Crystal; Symmetry; System; Method; Remark; Result; observed
RbCuAg2TeSe; Cm; -; PBEsol; -; mean electron mass 0.45 electron masses; -
SrSiSO₆; P312; -; r²SCAN+rVV10; -; volume 11 Å³ per atom; -
Ca₂Pd₂Si; Immm; -; PET-OMAD-S (machine-learned potential); -; lowest optical phonon at the zone centre (negative if imaginary) 107.7 cm⁻¹; -
MgZrZn₂; Amm2; -; PET-OMAD-S (machine-learned potential); -; energy of formation -0.2 eV per atom; -
Si₅C; P3m1; at 6 gigapascals; PBEsol; -; volume 16 Å³ per atom; -
CdSc₂O₄; P-42m; using the CdGa₂O₄ cell parameters; HSE06+BSE; -; refractive index at 589 nm with excitons 2.023; -
Mg2ScAg; P4/mmm; -; SevenNet-l3i5 (machine-learned potential); -; volume 21 Å³ per atom; -
Mg₂NiCu₃; R-3m; -; r2SCAN; -; volume 14 Å³ per atom; -
Li₄NF; R-3m; -; PET-MAD-S 1.6 (machine-learned potential); -; volume 10 Å³ per atom; -
Au₂Cu₂In; C2/m; -; PBEsol; doubtful; Drude plasma energy (mean over directions) 8.077 eV; -
YAlTe₃; P2₁/m; -; r2SCAN; -; "density 4.574 g/cm³; mean distance to the nearest neighbour 2.765 Å; lattice constant a 8.024 Å; lattice constant b 4.234 Å; lattice constant c 10.66 Å; β of the conventional cell 90.79 °"; -
magnesium orthogermanate; Fddd; -; PET-OMat-S (machine-learned potential); -; "shear modulus (Hill average) 52.72 GPa; Young's modulus (Hill average) 135.7 GPa; Poisson's ratio (Hill average) 0.287; longitudinal speed of sound in a polycrystal 6.794 km/s; transverse speed of sound in a polycrystal 3.716 km/s; elastic Debye temperature 546.4 K"; "Mg2GeO4 (Pnma): longitudinal speed of sound = 7.4 km/s (polycrystal, 98.3% dense, 293 K, ultrasonic); Mg2GeO4 (olivine structure, Pnma): transverse speed of sound = 4.22 km/s (polycrystal, bulk density 3.97 g/cm3); Mg2GeO4 (spinel, Fd-3m): shear modulus = 110 GPa (single crystal, 298 K)"